formula  symmetry  system  functional  remark  result  expt.
C10H10F6IN2P  C2/m  -  PET-MAD-S 1.6+D3(BJ) (machine-learned potential)  -  cell volume per atom 12.0 Å^3/atom  volume = 12.15 Å³/atom (100 K, diffraction)
Ge1 Mn3  P63/mmc, No. 194  at p = 16 GPa  r2SCAN+SOC  -  N(E) within ~0.2 eV of EF 0.593 states/eV per atom; largest local spin magnetic moment μ_spin 1.723 Bohr magnetons; maximum absolute local orbital moment 0.013 Bohr magnetons  Ge1 Mn3 (hexagonal, P63/mmc) at ambient pressure: ordered moment = 2 μB (for Mn, neutron diffraction)
WCu2Zn  P4/mmm  -  PET-OMat-S (machine-learned potential)  without LO-TO splitting  highest Γ-point phonon frequency 217 cm⁻¹  -
Ba1 Pb2 Te3  P-3m1, No. 164  ε_biax = +0.5% in the (0001) plane  DFT-LDA  -  theoretical energy band gap 1.16 eV  -
As2 S7  P-1, No. 2  -  PBE0  -  theoretical energy band gap 2.71 eV  -
ordered Mg1.5Zn0.5SnO3  P4mm, No. 99  -  r2SCAN+D3(BJ)  -  cell volume per atom 15.7 Å^3/atom  -
AgAuCu4  C2/m  -  DFT-LDA  -  N(E) within ~0.4 eV of EF 0.273 states/eV per atom  -
Ca4CdSn2  R-3m  -  PET-OMat-S (machine-learned potential)  -  Hill shear modulus 22.64 GPa; polycrystalline Young's modulus (Hill) 54.99 GPa; c11 63.26 GPa; c12 18.31 GPa; c13 15.72 GPa; c33 63.02 GPa  -
As1 Co1 Ir1 La1 P1  C222, No. 21  -  hybrid DFT (HSE06)  -  cell volume per atom 17.5 Å^3/atom  -
Co2 Pt3  C2/m, No. 12  -  MACE-MPA-0 (machine-learned potential)  -  B0 246 GPa  -
Pb3Be4S3Te4  R3m  -  DFT (r2SCAN)  -  N(E) within ~0.4 eV of EF 0.176 states/eV per atom  -
urea (CH4N2O)  P-421m  -  HSE06+D3  -  lowest zone-centre optic mode frequency (negative when imaginary) 49.76 cm⁻¹  -
Ti5C2N3  Immm  -1.5% biaxial strain in the (001) plane  PBEsol+DMFT  -  maximum dynamically screened moment of a d shell in the paramagnetic state 0.090 Bohr magnetons; largest instantaneous d-electron local moment 1.476 Bohr magnetons; quasiparticle mass enhancement 1.136  -
Ag2CdSiSe4  I-42m  -  DFT (PBEsol)  without LO-TO splitting  highest Γ-point phonon frequency 400 cm⁻¹  -
ZnSiO3  Amm2  on the lattice of ZnGeO3  DFT (PBEsol)  -  Hill shear modulus 38.08 GPa; polycrystalline Young's modulus (Hill) 94.91 GPa; Voigt-Reuss-Hill Poisson ratio ν_VRH 0.246; vL (polycrystal) 5.867 km/s; polycrystalline transverse sound velocity 3.404 km/s  -
Ru1 Sb1  Pnma, No. 62  ε_biax = +0.8% in the (010) plane  DFT (r2SCAN)  -  N(E) within ~0.2 eV of EF 0.885 states/eV per atom; strain energy 0.945 meV/atom; mean biaxial stress (tension positive) 0.994 GPa  -
Ag6 Sb1 Ta1  P4/mmm, No. 123  -  TM  -  cell volume per atom 17.8 Å^3/atom  -
GaAlPAs  Pmm2  -  DFT-LDA  without LO-TO splitting  highest Γ-point phonon frequency 429 cm⁻¹  -
VSiO2  R-3m  -  mBEEF  -  N(E) within ~0.2 eV of EF 0.637 states/eV per atom; mean carrier speed at the Fermi energy 3.580 10⁵ m/s  -
PtIn3  I4/mmm  -  DFT (r2SCAN)  -  N(E) within ~0.2 eV of EF 0.407 states/eV per atom; mean carrier speed at the Fermi energy 9.798 10⁵ m/s  -
Cu1 Mn1 P2 Y1  I-4m2, No. 119  -  MACE-MPA-0 (machine-learned potential)  not the ground state  B0 94 GPa  -
B4 C1 Cl6 O1  R3m, No. 160  under +3% shear between [0001] and [11-20]  r2SCAN+D3(BJ)  doubtful: the result may have an error that comes from the set-up or the analysis  electron band mass 2.30 m0  -
Bi1 O6 Sr2 Ta1  C2/m, No. 12  -  HSE06@PBE  -  theoretical energy band gap 3.51 eV  -
As2 Cu3 K2 Rb1  R-3m, No. 166  -  DD-PBE0+SOC  -  theoretical min. direct gap 2.119 eV  -